Simulation summary

crystal & space group & case & method & remark & result & experimental value \\
\hline
Ti$_{3}$SeS$_{2}$ & No. 8 & Sn$_\text{Ti}$ defect (next to 3 S and 3 Se), 1 out of 18 & r²SCAN & - & density of states within about 0.4 eV of the Fermi level 0.328 states/eV per atom & - \\
Hf3Ti2N5 & R-3m & - & GGA-PBE & - & density of states within about 0.4 eV of the Fermi level 0.374 states/eV per atom & - \\
CdMg$_{4}$SeTe$_{4}$ & No. 166 & - & r2SCAN+D3(BJ) & - & density of states within about 0.4 eV of the Fermi level 0.056 states/eV per atom & - \\
cubic Laves phase Be$_{2}$Cu & - & Ni$_\text{Cu}$ defect, 1 out of 8 & LDA & - & density of states within about 0.4 eV of the Fermi level 0.183 states/eV per atom & - \\
2H-TaS2 & P63/mmc & - & LDA & doubtful & density of states within about 0.4 eV of the Fermi level 0.617 states/eV per atom & - \\
hexagonal Pd$_{2}$Ge & - & - & AM05 & - & density of states within about 0.4 eV of the Fermi level 0.231 states/eV per atom & - \\
FePd & No. 166 & Fe$_\text{Pd}^{0}$ defect, periodic cell with 32 atoms & GGA-PBEsol & - & density of states within about 0.4 eV of the Fermi level 0.942 states/eV per atom; spin polarisation near the Fermi level -61.18 %; net spin moment of the cell 52.36 μB; largest spin moment on one atom 2.864 μB & - \\
GeSi7 & R3 & - & GGA-PBE & - & density of states within about 0.4 eV of the Fermi level 0.133 states/eV per atom & - \\
NbSiC2 & P3m1 & Sb substituting for Nb (site 1 of 2), 1 in 8 & r²SCAN & - & density of states within about 0.4 eV of the Fermi level 0.329 states/eV per atom & - \\
WSiC2 & P3m1 & neutral Si-on-C antisite (next to 1 Si and 3 W), 32-atom cell & LDA & - & density of states within about 0.4 eV of the Fermi level 0.284 states/eV per atom & - \\
TiMoSi2 & Pmn21 & neutral Mo-on-Ti antisite, 32-atom cell & GGA-PBE & - & density of states within about 0.4 eV of the Fermi level 0.603 states/eV per atom & - \\
Ta$_{2}$Nb$_{3}$N$_{5}$ & No. 187 & O$_\text{N}$ defect (site 3 of 3), O doping level: 20% & GGA-PBEsol & - & density of states within about 0.4 eV of the Fermi level 0.281 states/eV per atom & - \\
Pt2Ni2SiGe3 & Pm & neutral Pt vacancy (next to 4 Ge, 4 Ni and 2 Si), 32-atom cell & r2SCAN+rVV10 & - & density of states within about 0.4 eV of the Fermi level 0.311 states/eV per atom & - \\
NbW$_{2}$MoSi$_{8}$ & No. 65 & - & GGA-PBE & - & density of states within about 0.4 eV of the Fermi level 0.231 states/eV per atom & - \\
MoVS$_{2}$Te$_{2}$ & No. 156 & v$_\text{V}^{0}$ defect, periodic cell with 24 atoms & LDA & - & density of states within about 0.4 eV of the Fermi level 0.345 states/eV per atom; net spin moment of the cell 0.000 μB; largest spin moment on one atom 0.000 μB & - \\
Ga3AlN3As & P3m1 & - & SCAN & doubtful & density of states within about 0.4 eV of the Fermi level 0.091 states/eV per atom & - \\
Hf$_{3}$ZrAu$_{6}$In$_{6}$ & No. 121 & - & r²SCAN & - & density of states within about 0.4 eV of the Fermi level 0.558 states/eV per atom; energy of mixing from Zr2Au3In3 and Hf2Au3In3 in the P-4m2 structure 5.890 meV/atom & - \\
Ba2ZrTaO6 & Cmmm & - & vdW-DF-C09 & - & density of states within about 0.4 eV of the Fermi level 0.189 states/eV per atom & - \\
TiSeTe & No. 187 & - & GGA-PBE & - & density of states within about 0.4 eV of the Fermi level 0.664 states/eV per atom & - \\
TiZrS2Se2 & P-3m1 & neutral Se vacancy, 24-atom cell & LDA & - & density of states within about 0.4 eV of the Fermi level 0.559 states/eV per atom & - \\
VW$_{3}$Ge$_{2}$Si$_{6}$ & No. 12 & - & GGA-PBEsol & - & density of states within about 0.4 eV of the Fermi level 0.259 states/eV per atom; shear modulus (Hill average) 163.4 GPa; Young's modulus (Hill average) 389.2 GPa & - \\
Ti2HfCN2 & P3m1 & neutral Hf vacancy, 24-atom cell & LDA & - & density of states within about 0.4 eV of the Fermi level 0.266 states/eV per atom & - \\
Co & Fm-3m & - & GGA-PBE & - & density of states within about 0.4 eV of the Fermi level 1.107 states/eV per atom; spin polarisation near the Fermi level -71.19 %; largest spin moment on one atom 1.742 μB & Co (cubic close-packed (fcc), nanocrystalline, Fm-3m): ordered moment 1.8 μB (film, 21.6 nm, for Co, 300 K, SQUID magnetometry) \\
NbCo$_{2}$Al & No. 123 & V$_\text{Al}^{0}$ defect, periodic cell with 32 atoms & GGA-PBEsol & - & density of states within about 0.4 eV of the Fermi level 0.936 states/eV per atom & - \\